{"compound": "AuMgBi", "space_group": "R-3m", "method": "PET-OMat-S (machine-learned potential)", "lowest zone-centre optic mode frequency (negative when imaginary) [cm^-1]": 33.00}
{"compound": "Pb3SnTe5Zn", "space_group": "R3m", "method": "HSE06 hybrid DFT", "remark": "doubtful: it includes the strain energy of another functional's geometry", "enthalpy of formation [eV atom⁻¹]": -0.36}
{"compound": "NbV2MoB4", "space_group": "Amm2", "method": "r2SCAN meta-GGA", "DOS near EF (about ±0.2 eV) [states/eV per atom]": 0.367}
{"compound": "Ag4Al3", "space_group": "Immm", "method": "PET-MAD-S 1.6 (machine-learned potential)", "lowest zone-centre optic mode frequency (negative when imaginary) [cm^-1]": 47.13}
{"compound": "Cd3PbS2Se2", "space_group": "C2", "method": "LAK", "remark": "doubtful: it includes the strain energy of another functional's geometry", "mixing energy relative to PbCd3Se4 and PbCd3S4 in the I-42m structure [meV/atom]": -0.794}
{"compound": "AsCaMgN3", "space_group": "P2_1", "method": "PET-OMat-S (machine-learned potential)", "K0 [GPa]": 113}
{"compound": "F5N2P", "space_group": "P1", "system": "under 3 GPa pressure", "method": "rVV10", "density [g/cm3]": 2.442, "avg. NN distance rNN [angstrom]": 1.458, "shortest bond length from F to its first coordination sphere [angstrom]": 1.560, "longest F–neighbour distance in the first coordination sphere [angstrom]": 1.606}
{"compound": "AuMg5", "space_group": "P4/mmm", "system": "constrained to the Mg5Ni lattice", "method": "r2SCAN meta-GGA", "ρλ figure of merit for c-axis transport [10⁻¹⁶ Ω m²]": 11.30}
{"compound": "BeAg2TiSe4", "space_group": "I-4", "system": "at 3 GPa", "method": "CAM-B3LYP", "remark": "without LO-TO splitting", "highest Γ-point phonon frequency [cm^-1]": 470}
{"compound": "BaGa3Mg", "space_group": "I-4m2", "method": "r2SCAN+rVV10", "enthalpy of formation [eV atom⁻¹]": -0.46}
{"compound": "Mg3ZnO4", "space_group": "C2/m", "system": "-0.8% biaxial strain in the (010) plane", "method": "rigid-ion Morse (force field)", "mean atomic volume [Å³/atom]": 9.3}
{"compound": "AgCuScSi", "space_group": "F-43m", "system": "constrained to the ScAgCuAl lattice", "method": "HSEsol", "DOS near EF (about ±0.2 eV) [states/eV per atom]": 0.256, "⟨vF⟩ [10⁵ m/s]": 8.740}
{"compound": "ordered GaAs0.25Sb0.75", "space_group": "I-42m", "method": "SevenNet-0 (machine-learned potential)", "lowest zone-centre optic mode frequency (negative when imaginary) [cm^-1]": 64.66}
{"compound": "D022 TaNi3", "space_group": "I4/mmm", "system": "-1.2% biaxial strain in the (001) plane", "method": "HSE06 hybrid DFT", "mean atomic volume [Å³/atom]": 11.8, "measured": "unstrained TaNi3 (I4/mmm): volume 12.26 Å³/atom (diffraction)"}
{"compound": "LiBiF4", "space_group": "I41/amd", "method": "HSE12s", "lowest zone-centre optic mode frequency (negative when imaginary) [cm^-1]": -170.9}
{"compound": "YInSe2", "space_group": "R-3m", "method": "r2SCAN+SOC", "mean atomic volume [Å³/atom]": 28.6}